Calculated properties

## CrB-type niobium monoboride, +1% strain applied along the [010] axis
r2SCAN results
electron-phonon resistivity at 300 K: 10.0 uOhm cm
observed: unstrained NbB (CrB type, Cmcm): resistivity = 64.5 μΩ cm (298 K)

## TiSiC2 in P3m1
PBEsol results
remark: doubtful
total (electronic + ionic) dielectric constant: 23.1

## metallic lithium in No. 229, -0.75% (111) biaxial strain
PBEsol results
e-ph resistivity at 300 K (I ∥ ab): 11.08 uOhm cm
phonon-limited electrical resistivity ρc at 300 K: 11.47 uOhm cm
electron-phonon coupling constant λ: 0.469
average distance an electron travels between collisions at 300 K: 11.39 nm
observed: unstrained Li (Im-3m): resistivity = 8.55 μΩ cm (DC); unstrained Li (bcc, Im-3m): resistivity = 8.55 μΩ cm (273 K); unstrained Li (phase not stated): electron–phonon coupling constant = 0.45 (point-contact (transport-like) lambda, free-electron model, point-contact spectroscopy)

## BGa2AlN4 in No. 111
rSCAN results
average electron effective mass: 0.30 m₀

## B2AsSb in No. 160, +1.5% strain applied along the [0001] axis
PBE0@PBE results
calculated Eg^dir: 2.872 eV

## intermetallic HfTiNi2Sn2 in No. 115
PET-OMAD-S (machine-learned potential) results
volume per atom: 17.6 A^3/atom

## NbIr in Pmma, on the lattice of WIr
PBEsol results
electronic density of states near the Fermi level (within about 0.2 eV): 0.899 states/eV per atom
directionally averaged bare plasma frequency: 6.861 eV
orientationally averaged ρλ figure of merit: 6.475 10⁻¹⁶ Ω m²

## NaNCO in No. 160, +1% (11-20) biaxial strain
vdW-DF results
volume per atom: 15.0 A^3/atom
observed: unstrained NaNCO (R3m): volume = 13.93 Å³/atom (diffraction)